First-principles data

Task: estimate the DFT-r2SCAN result for a sheet of 2H-WS2 [P63/mmc] (2 layers).
Answer: ionization energy 5.53 eV
In the lab, WS2 (R3m) shows an ionisation energy of 5.74 eV (film, 1 layer).

Task: estimate the PBE+D3 result for the (110) face of GeO4Si [I41md] (6.5 Å film).
Answer: ionization energy 8.50 eV